thallium aluminum arsenide TlAlAs2 in P4/mmm, No. 123
functional: DFT (r2SCAN)
DOS near E_F (about ±0.2 eV): 0.384 states/eV per atom

zinc lead oxide ZnPbO2 in P4mm, No. 99, uniaxial strain ε = -1% along [100]
functional: optB88-vdW
cell volume per atom: 16.3 A^3/atom

Ag-Cu-Co compound AgCu2Co2 in R3m, No. 160
functional: PET-OMat-S (machine-learned potential)
frequency of the lowest Γ-point optical mode (negative values denote imaginary frequencies): 54.29 1/cm

InAl2BN4 in P3m1, No. 156
functional: DFT-LDA
directionally averaged hole effective mass (harmonic mean): 0.733 m_e

La-Ni-In-Ga compound La2NiIn5Ga5 in I-4m2, No. 119, (001) in-plane biaxial strain of -0.8%
functional: DFT (PBE)
cell volume per atom: 23.6 A^3/atom

tungsten molybdenum selenide WMoSe4, two-dimensional (2D) nanosheet, uniaxial Δa/a_0 = +1.6%, with a the shortest lattice vector
functional: Stillinger-Weber (force field)
frequency of the lowest Γ-point optical mode (negative values denote imaginary frequencies): 121.9 1/cm

YBiTe3 in R3m
functional: DFT-LDA
cell volume per atom: 31.9 A^3/atom

GeGa2Te4 in I-4m2
functional: DFT (PBEsol)
formation energy per atom: -0.07 eV per atom

magnesium tin oxide Mg5Sn2O7 in C2/m, No. 12
functional: optB86b-vdW
remark: doubtful
directionally averaged hole effective mass (harmonic mean): 1.313 m_e

Mg-Nd-Cu compound MgNd2Cu2 in P4/mbm, No. 127, (001) in-plane biaxial strain of -0.8%
functional: DFT (PBEsol)
length of lattice vector a: 7.501 Å
c-axis length: 3.927 Å
mass density: 6.612 g cm⁻³
mean nearest-neighbour distance: 2.797 Å
smallest first-neighbour distance of neodymium: 2.942 Å
maximum distance from Nd to its first-shell neighbors: 2.976 Å
measured: unstrained MgNd2Cu2 (P4/mbm): a = 7.783, c = 3.84 Å (diffraction)

In2PAs in P3m1, No. 156, (0001) in-plane biaxial strain of +3%
functional: DFT (PBEsol)
E_strained − E_unstrained: 17.25 meV per atom
mean in-plane normal stress in the tension-positive convention: 3.342 GPa

RbCuTaN2 in P-4m2
functional: vdW-DF-cx
calculated band gap: 0.00 eV